DFT results

Task: estimate the MS2 result for the (100) face of Al4CuPt (space group #97) (9.2 Å film).
Answer: WF 4.26 eV

Q: What does DFT-PBEsol give for C substituting for N (next to 2 Ge and 2 Hf) in Hf3Ge3N8 (space group Imm2) (12.5% C) (remark: doubtful: the moment doesn't fit the electron count, so bands are partly filled on this k-mesh)?
A: The total spin moment m_s of the cell is 0.652 μ_B and the largest local spin magnetic moment μ_spin is 0.214 μ_B.

Q: What does PW91 give for the (111) surface of L12 Ni3Mn (space group Pm-3m) (6.1 Å film)?
A: The WF is 4.56 eV.

Q: What does MACE-MPA-0 (machine-learned potential) give for IrMgSr3O6 (space group #167)?
A: The formation energy is -2.41 eV/atom.

Task: estimate the r²SCAN+D4 result for the (001) face of bcc In (11.2 Å film).
Answer: WF 3.94 eV
As measured, In (I4/mmm) has a work function of 4.2 eV.

Q: What does DFT-PBE give for the (001) face of NaCl-type BiY (6.3 Å film)?
A: The avg. NN distance r_NN is 3.154 Å, the distance between the top and bottom atomic planes of the slab is 3.603 Å and the minimum interatomic distance is 3.154 Å.

Task: estimate the DFT-PBE result for Pd2GeSi (space group Pmn21).
Answer: atomic volume 16.0 Å³/atom

Q: What does PET-OMAD-S (machine-learned potential) give for Pb2Si3Ge5 (space group Imm2)?
A: The bulk modulus is 57 GPa.

Q: What does vdW-DF give for the (010) face of VPb2YO6 (space group #38) (12.4 Å film)?
A: The conduction band minimum below the vacuum level is 4.01 eV.

Task: estimate the r²SCAN+rVV10 result for P substituting for S (site 4 of 4) in 6R-TaS2 (space group R3m) (1 in 16).
Answer: density of states within about 0.4 eV of the Fermi energy 0.482 states/eV per atom

Task: estimate the r²SCAN+rVV10 result for the neutral point defect Co_Ni in NiCo2Si6 (space group #164) (36-atom cell, from the pure elements) (remark: doubtful: it includes the strain energy of another functional's geometry).
Answer: E_f -0.05 eV

Task: estimate the MACE-MPA-0 (machine-learned potential) result for Bi3AlGa2 (space group #119).
Answer: atomic volume 32.7 Å³/atom

Task: estimate the DFT-PBEsol result for GeSiO4 (space group Cmmm).
Answer: formation energy -2.28 eV/atom

Task: estimate the DFT (LDA) result for a nanosheet of ordered FeS0.5Se0.5 (space group #99) (5 layers) (remark: doubtful).
Answer: density of states within about 0.2 eV of the Fermi energy 0.625 states/eV per atom

Q: What does RPBE give for the neutral point defect H_i in NiCoSi4 (space group #123) (24-atom cell)?
A: The density of states within about 0.4 eV of the Fermi energy is 0.161 states/eV per atom.

Q: What does DFT-PBEsol give for the (10-10) face of α-quartz SiO2 (space group #154) (11.4 Å film) (remark: doubtful: the cell's symmetry or starting geometry may have kept it from a lower structure)?
A: The E_surf is 2.53 J/m2.
Measurements on the (10-10) surface of SiO2 (P3221) find a surface energy of 1 J/m² (quartz, single crystal, (10-10) face).

Q: What does HSE06@PBE give for the (110) surface of Zn2GeO4 (space group I-42d) (5.0 Å film)?
A: The calculated VBM–CBM gap is 4.13 eV.
When bulk Zn2GeO4 (R-3) is measured, the band gap is 4.4 eV (powder, diffuse reflectance).

Task: estimate the PET-OMAD-S (machine-learned potential) result for Al3Ga2P4As (space group #160).
Answer: bulk modulus 78 GPa

Q: What does PET-OMat-S (machine-learned potential) give for the point defect Nb_Cr in Cr2WP3 (space group #187) (1 in 8)?
A: The substitution energy E_sub is -0.44 eV.

Q: What does DFT-PBEsol give for Ta2HfC3 (space group #164)?
A: The lattice parameter a is 3.176 Å, the c is 7.776 Å, the density ρ is 14.09 g/cc, the avg. NN distance r_NN is 2.237 Å and the minimum interatomic distance is 2.226 Å.

Q: What does HSE06@PBE give for a (100) slab of Al2GaAs3 (about 8 Å thick ({110} on the underlying cubic axes), with P for the outermost As)?
A: The calculated VBM–CBM gap is 1.93 eV.

Task: estimate the DFT-PBEsol result for the (001) face of CoIrSi2 (space group #4) (4.6 Å film).
Answer: E_surf 1.79 J/m2

Task: estimate the PW91 result for the (010) face of ordered NbAs0.5P0.5 (space group #44) (3.4 Å film).
Answer: VBM depth below vacuum 4.89 eV

Q: What does DFT-PBEsol give for the neutral point defect V_Ti in Ti3Se4 (space group #176) (28-atom cell)?
A: The average displacement of first-nearest-neighbor atoms away from the defect site is -0.029 Å and the maximum atomic displacement in the host lattice is 0.086 Å.